Task: estimate the r²SCAN result for L12 PtNi3 in Pm-3m.
Answer: lattice constant a 3.623 Å, density 12.96 g/cm³ and mean distance to the nearest neighbour 2.562 Å
When it is measured, a = 3.646 Å (295 K).

Task: estimate the HSE06 result for TaTi2ZrN4 in R3m, No. 160.
Answer: density of states within about 0.2 eV of the Fermi level 0.326 states/eV per atom

Q: What does r²SCAN give for Li3SO4F in P-43m?
A: The formation energy is -2.2 eV/atom.

Q: What does r2SCAN+D3(BJ) give for TiHfTe4 in P2/m, No. 10 (at 4.5 GPa)?
A: The longest distance from Ti to its first shell of neighbours is 2.759 Å and the change in volume is -10.38 %.

Task: estimate the r²SCAN result for Ag4Au3 in Immm, No. 71 (under uniaxial strain of +3.6% in the [010] direction) (remark: without LO-TO splitting).
Answer: highest zone-center phonon 148 cm-1

Q: What does PBEsol give for MgZn5CdSe7 in Cm?
A: The hole mass (harmonic mean over directions) is 0.278 m_e, the shear modulus (Hill average) is 23.70 GPa, the Young's modulus (Hill average) is 62.79 GPa, the Poisson's ratio (Hill average) is 0.325 and the longitudinal speed of sound in a polycrystal is 4.229 km/s.

Task: estimate the PET-OMat-S+D3(BJ) (machine-learned potential) result for InHgKBr6 in P312, No. 149.
Answer: lowest optical phonon at the zone centre (negative if imaginary) 19.85 cm⁻¹

Task: estimate the r²SCAN result for YSc2InN4 in Pmm2 (-1% biaxial strain in the (010) plane).
Answer: longest distance from Sc to its first shell of neighbours 2.347 Å and strain normal to the (010) plane 0.687 %

Q: What does r²SCAN give for CuRhZr4 in Cmmm, No. 65?
A: The density of states within about 0.2 eV of the Fermi level is 0.534 states/eV per atom.

Task: estimate the WC result for BaSBr in Immm (remark: doubtful: it includes the strain energy of another functional's geometry).
Answer: formation energy -1.9 eV/atom

Q: What does r²SCAN give for CGe2Si5 in P3m1, No. 156 (+1.5% [11-20]/[1-100] shear strain)?
A: The density of states within about 0.2 eV of the Fermi level is 0.057 states/eV per atom, the energy relative to the unstrained cell is 0.852 meV/atom and the shear stress is 0.968 GPa.

Task: estimate the SevenNet-0 (machine-learned potential) result for AlGa2InSb4 in I-42m, No. 121.
Answer: formation energy -0.1 eV/atom

Task: estimate the PBEsol result for Co2IrNb in P4/mmm, No. 123.
Answer: resistivity at 300 K 12 μΩ cm

Task: estimate the MVS result for IrDySi3 in I4mm, No. 107 (under uniaxial strain of +2% in the [100] direction) (remark: doubtful: the cells may be in different spin or electronic states, so their differences needn't come from the stated change).
Answer: magnetic moment 1.0 μB/atom

Q: What does PBEsol+DMFT give for Nb2S3O in Pm, No. 6?
A: The calculated band gap is 0.0 eV.

Q: What does rev-vdW-DF2 give for WKCsO2F4 in Cm, No. 8 (+3% (001) biaxial strain, out-of-plane dimension fixed)?
A: The energy relative to the unstrained cell is 5.261 meV/atom and the mean in-plane stress, positive in tension is 1.525 GPa.

Q: What does GFN1-xTB (tight binding) give for TiV4C4 in I4/m, No. 87?
A: The bulk modulus is 196 GPa.

Task: estimate the r2SCAN+D3(BJ) result for Al3GaN4 in R3m, No. 160.
Answer: calculated band gap 3.5 eV
Measurements on Al0.75Ga0.25N (alloy, wurtzite, P63mc) find a band gap of 5.25 eV (film, 300 K, deep-UV photoluminescence).

Q: What does HSE06+D3(BJ) give for ZrHf2SSe5 in Cm, No. 8?
A: The calculated band gap is 0.8 eV.

Q: What does MACE-MPA-0 (machine-learned potential) give for TaV2C2 in C2/c, No. 15 (remark: without LO-TO splitting)?
A: The highest zone-center phonon is 665 cm-1.

Task: estimate the HSE06 result for AuInSb2 in Pmm2, No. 25 (remark: doubtful: the cells may differ in a second way, such as a distortion that only some of them made, so their differences needn't come from the stated change).
Answer: density of states within about 0.2 eV of the Fermi level 0.388 states/eV per atom and mean Fermi velocity 10.17 10⁵ m/s

Task: estimate the CAM-B3LYP result for GaSnCsF6 in P1, No. 1 (under uniaxial strain of -1.2% in the [001] direction) (remark: doubtful: this method may have relaxed the cell to another structure than the given one).
Answer: calculated band gap 8.6 eV

Task: estimate the BEEF-vdW result for Ta6O in C2/m, No. 12 (+2.4% biaxial strain parallel to (001)).
Answer: density of states within about 0.2 eV of the Fermi level 0.533 states/eV per atom, energy relative to the unstrained cell 17.83 meV/atom and mean in-plane stress, positive in tension 7.105 GPa

Q: What does optB86b-vdW give for Ga5P3Sb2 in R3m, No. 160 (remark: doubtful: it includes the strain energy of another functional's geometry)?
A: The formation energy is -0.2 eV/atom.

Q: What does HSE06 give for Li4Se3S in P3m1 (+3.6% shear strain between [0001] and [11-20])?
A: The mean distance to the nearest neighbour is 2.479 Å.

Task: estimate the PBEsol+U result for Zn3Mg2S3Te2 in R3m, No. 160.
Answer: electron effective mass 0.19 m_e

Task: estimate the PBEsol result for NbTaSr2O7 in Cm, No. 8.
Answer: shear modulus (Hill average) 24.63 GPa, Young's modulus (Hill average) 67.47 GPa, highest zone-centre vibration of the computed cell 863.3 cm⁻¹, energy of mixing from Sr2Nb2O7 and Sr2Ta2O7 in the C2/m structure 0.094 meV/atom, Poisson's ratio (Hill average) 0.370 and longitudinal speed of sound in a polycrystal 4.976 km/s

Task: estimate the PBEsol result for Ga2Mn4VTa in I4/mmm, No. 139 (remark: doubtful).
Answer: density of states within about 0.4 eV of the Fermi level 0.663 states/eV per atom, spin polarisation near the Fermi level -58.87 %, shear modulus (Hill average) 101.5 GPa, Young's modulus (Hill average) 261.1 GPa, highest zone-centre vibration of the computed cell 309.8 cm⁻¹ and largest spin moment on one atom 1.367 μB

Q: What does MS-PBEl give for NiRhSc2 in P4/mmm, No. 123?
A: The formation energy is -0.7 eV/atom.

Q: What does PBEsol+SOC give for RuLaBa2O6 in P-1, No. 2 (remark: not the ground state; doubtful: the gap is so narrow that the bands may be crossed or inverted)?
A: The calculated band gap is 0.1 eV.

Q: What does HISS give for Ir4ErSr in F-43m, No. 216 (remark: doubtful: the run may have ended in a false, metastable or unconverged electronic or spin state)?
A: The spin polarisation near the Fermi level is -40.26 %.

Q: What does SevenNet-0 (machine-learned potential) give for Cd3SSeTe in Cm?
A: The shear modulus (Hill average) is 11.89 GPa, the Young's modulus (Hill average) is 32.49 GPa, the Poisson's ratio (Hill average) is 0.366, the longitudinal speed of sound in a polycrystal is 3.288 km/s, the transverse speed of sound in a polycrystal is 1.510 km/s and the elastic Debye temperature is 162.0 K.